Computed values

Q: What does DFT-r2SCAN give for CaZrO3 (space group R-3, no. 148)?
A: The pressure derivative of the band gap is 13.0 meV/GPa, the calculated slope of Eg versus the natural logarithm of volume is -1.74 eV, the calculated direct-gap volume deformation potential aV is -1.88 eV and the bulk modulus is 133 GPa.
In the lab, CaZrO3 (Pnma) shows a bulk modulus of 154 GPa (high-pressure diffraction).

Task: estimate the DFT-r2SCAN result for Ba2AgAu2 (space group C2/m, no. 12).
Answer: shortest Ag–Au bond length 2.79 angstrom and shortest Ba–Au bond length 3.42 angstrom

Q: What does DFT-r2SCAN give for Ta3AlB8 (space group P6/mmm, no. 191)?
A: The ε2 at 3 eV excluding the intraband (Drude) term is 14 and the ε2 at 5 eV excluding the intraband (Drude) term is 9.6.

Q: What does DFT-r2SCAN give for TaW2Mo (space group Pmmm, no. 47)?
A: The Bader volume averaged over Ta sites is 14.3 Å³, the Bader volume averaged over W sites is 17.3 Å³ and the Bader volume averaged over Mo sites is 16.0 Å³.

Task: estimate the r2SCAN+rVV10 result for ZnRe2O8 (space group P-3m1, no. 164).
Answer: ab-plane effective electron mass 4.3 m_0 and effective mass of electrons along the crystallographic c axis 4.0 m_0

Q: What does r2SCAN+U give for Ba2LaCr2TaO8 (space group P4/mmm, no. 123)?
A: The elastic shear modulus is 93.2 GPa, the E is 228 GPa, the Poisson's ratio is 0.22, the volumetric mass density is 7.17 g/cm³, the bulk modulus is 131 GPa and the universal anisotropic index is 0.43.

Q: What does DFT-r2SCAN give for Ba3H2As4O14 (space group C2/c)?
A: The 4p orbital population per As atom (occupied states) is 1.2, the centre of gravity of the occupied As 4p states with respect to the top of the valence band is -4.25 eV, the 2p orbital population per O atom (occupied states) is 5.0 and the centre of gravity of the occupied O 2p states with respect to the top of the valence band is -2.04 eV.

Q: What does DFT-r2SCAN give for Ca2Ag3Ge2 (space group C2/m, no. 12)?
A: The resistivity–mean free path product along the worst axis is 47.8 ×10⁻¹⁶ Ω m².

Task: estimate the DFT-r2SCAN result for Y2CoIrAl (space group Imm2).
Answer: plasma energy ħω_p 3.36 eV, r.m.s. Fermi speed 3.79 ×10⁵ m/s, λ × ρ0 18.6 ×10⁻¹⁶ Ω m², smallest intraband plasma frequency 2.67 eV, maximum plasma frequency 4.32 eV and ρλ along the most favorable axis 13.1 ×10⁻¹⁶ Ω m²

Task: estimate the DFT-r2SCAN result for Rh5Pt (space group P4/mmm, no. 123).
Answer: ε1 at 633 nm -37 and imaginary part of the dielectric constant at a wavelength of 633 nm 31

Task: estimate the r2SCAN + SOC result for Tutton's salt K2Zn(SO4)2·6H2O.
Answer: spin-orbit-induced spin splitting in the valence band 0.00 meV, k-linear spin-splitting coefficient of the valence band 0.00 eV Å, CB spin splitting 0.00 meV and SOC-induced spin-splitting parameter α (conduction band) 0.00 eV Å

Q: What does DFT-r2SCAN give for Ni3Sb2Se2 (space group C2/m, no. 12)?
A: The C_abs/V of a small sphere in water (400–700 nm) is 17 μm²/μm³ and the C_abs/V of a small sphere in water (700–1350 nm) is 5.1 μm²/μm³.

Q: What does r2SCAN+rVV10 give for Rb2AgSbCl6 (space group P2_1/c, no. 14)?
A: The EFG tensor eigenvalue Vzz for Sb is -0.51 ×10²¹ V/m², the EFG asymmetry (Sb) is 0.84, the unsigned quadrupole coupling constant (QCC) of Sb is 6.74 MHz and the highest ν_NQR(Sb) is 1.83 MHz.

Q: What does r2SCAN+rVV10 give for TlAgCeCl6 (space group P-31c, no. 163)?
A: The E(VB) − E(VB−1) is 0.04 eV.

Task: estimate the r2SCAN+rVV10 result for C7H7ClCoN2O4 (space group C2/c, no. 15).
Answer: unsigned quadrupole coupling constant (QCC) of N 2.27 MHz, highest ν_NQR(N) 1.72 MHz, EFG tensor eigenvalue Vzz for Cl -5.57 ×10²¹ V/m², EFG asymmetry (Cl) 0.66, unsigned quadrupole coupling constant (QCC) of Cl 11.0 MHz and highest ν_NQR(Cl) 5.89 MHz

Task: estimate the DFT-r2SCAN result for Sc4InSbO (space group Cmcm, no. 63).
Answer: Fermi-level density of states g(EF) in the presence of SOC 0.52 per eV per atom

Q: What does DFT-r2SCAN give for NaV5S8 (space group Cm, no. 8)?
A: The average volume per atom is 17.9 Å³ per atom.

Q: What does DFT-r2SCAN give for Ag6Zn (space group R-3m, no. 166)?
A: The ε2 at 0.5 eV excluding the intraband (Drude) term is 25, the ε2 at 0.75 eV excluding the intraband (Drude) term is 13, the ε2 at 1 eV excluding the intraband (Drude) term is 5.3, the ε2 at 1.25 eV excluding the intraband (Drude) term is 2.6, the ε2 at 1.5 eV excluding the intraband (Drude) term is 1.6 and the ε2 at 2 eV excluding the intraband (Drude) term is 0.74.

Q: What does DFT-r2SCAN give for Ho4Ni10Ga21 (space group C2/m, no. 12)?
A: The Ho 5d PDOS at EF (states/eV/Ho atom) is 0.37, the Ni 3d PDOS at EF (states/eV/Ni atom) is 0.32, the Ga 4s PDOS at EF (states/eV/Ga atom) is 0.038 and the Ga 4p PDOS at EF (states/eV/Ga atom) is 0.18.

Q: What does DFT-r2SCAN give for Sr2CaNbO6 (space group P2_1/c, no. 14)?
A: The Pugh ratio (K/G) is 2.10, the compressional wave velocity is 6.34 km s⁻¹, the transverse elastic wave velocity vt is 3.42 km s⁻¹, the vm is 3.82 km s⁻¹, the characteristic Debye temperature Θ is 468 K and the amorphous limit of the lattice thermal conductivity is 1.2 W m-1 K-1.

Q: What does DFT-r2SCAN give for Tm4Os7Ge6 (space group Im-3m, no. 229)?
A: The shortest Os–Ge bond length is 2.57 angstrom and the shortest Tm–Os bond length is 2.92 angstrom.

Task: estimate the DFT-r2SCAN result for Ca3Ga3Si2 (space group Cmcm).
Answer: ε2 at 3 eV excluding the intraband (Drude) term 15 and ε2 at 5 eV excluding the intraband (Drude) term 7.0

Task: estimate the DFT-r2SCAN result for K2NbO3F (space group I4mm, no. 107).
Answer: r2SCAN band gap before spin-orbit correction 2.14 eV

Task: estimate the DFT-r2SCAN result for ScIrAu2 (space group P4/mmm, no. 123).
Answer: elastic modulus c11 261 GPa, elastic modulus c12 137 GPa, elastic modulus c13 147 GPa, elastic modulus c33 250 GPa, elastic modulus c44 101 GPa and elastic modulus c66 43.9 GPa